Simulation summary

DFT (PBEsol) predicts that Cu3AgBr4 in Pm-3m has a B_0 of 62 GPa. DFT (PBEsol) gives tetragonal AlNiCoTa in P4mm a B_0 of 209 GPa. DFT (PBEsol) gives trigonal PtRb2C2 in P-3m1 (remark: doubtful) a directionally averaged hole effective mass (harmonic mean) of 0.394 mₑ. DFT (PBE) predicts that orthorhombic CaGe in Cmcm has a density of states N(E) averaged over approximately E_F ± 0.2 eV of 0.424 states/eV per atom. DFT (PBEsol) predicts that Ti3VCN3 in P4mm has a lowest zone-center optical phonon frequency (negative if imaginary) of 185.5 cm⁻¹. DFT (r2SCAN) predicts that rock-salt hafnium carbide has a density of states N(E) averaged over approximately E_F ± 0.4 eV of 0.128 states/eV per atom, a polarization-averaged intraband plasma energy of 3.673 eV and a product of resistivity and electron mean free path, averaged over directions of 27.96 10⁻¹⁶ Ω m². DFT (PBEsol) gives tetragonal CSi5 in I-4m2 a Voigt–Reuss–Hill shear modulus of 69.25 GPa, a Young's modulus E in the Hill approximation of 172.9 GPa, a second-order elastic constant C11 of 197.3 GPa, a second-order elastic constant C12 of 63.44 GPa, a second-order elastic constant C13 of 77.28 GPa and a second-order elastic constant C33 of 200.1 GPa. PET-OMAD-S (machine-learned potential) predicts that trigonal ZnHgCdTe3 in P3m1 has an E_form of -0.29 eV/atom. MACE-MPA-0 (machine-learned potential) gives tetragonal zirconium monosulfide in P4/nmm an E_form of -1.47 eV/atom. DFT (PBEsol) gives aluminum antimonide a calculated density of 4.208 g/cm³, a ⟨d_NN⟩ of 2.671 Å, an a-axis lattice constant of 6.169 Å and an average Sb-site bond length (4 nearest neighbors) of 2.671 Å. Experiment gives it a density of 4218 kg/m³ (298 K) and a = 6.1 Å (298 K). DFT (PBEsol) predicts that monoclinic magnesium bismuthide in C2/m has an elastic Debye temperature θ_D of 179.4 K. When Mg3Bi2 (P-3m1) is measured, the Debye temperature is 175 K (single crystal, calorimetric, T^3 term of low-temperature heat capacity). SevenNet-l3i5 (machine-learned potential) predicts that tetragonal Co2RuMo in P4/mmm has a Voigt–Reuss–Hill shear modulus of 87.43 GPa, a Young's modulus E in the Hill approximation of 236.5 GPa, a second-order elastic constant C11 of 347.7 GPa, a second-order elastic constant C12 of 258.8 GPa, a second-order elastic constant C13 of 226.8 GPa and a second-order elastic constant C33 of 306.4 GPa. DFT (r2SCAN) predicts that CrB-type yttrium monosilicide has a density of states N(E) averaged over approximately E_F ± 0.2 eV of 0.482 states/eV per atom, a polarization-averaged intraband plasma energy of 3.796 eV and a product of resistivity and electron mean free path, averaged over directions of 17.70 10⁻¹⁶ Ω m². WC predicts that Ruddlesden-Popper strontium orthotitanate in I4/mmm (-1% biaxial strain in the (001) plane) (remark: doubtful) has an electron effective mass m* of 0.56 mₑ. DFT-LDA predicts that rhombohedral ZrSiC2 in R3m (at 10 GPa) has a volume per atom of 12.2 A^3/atom. DFT (PBEsol) gives alpha-MoB2 in P6/mmm a B_0 of 320 GPa. Experimentally, it has a bulk modulus of 317 GPa (powder, synchrotron XRD in a diamond anvil cell to 32.1 GPa).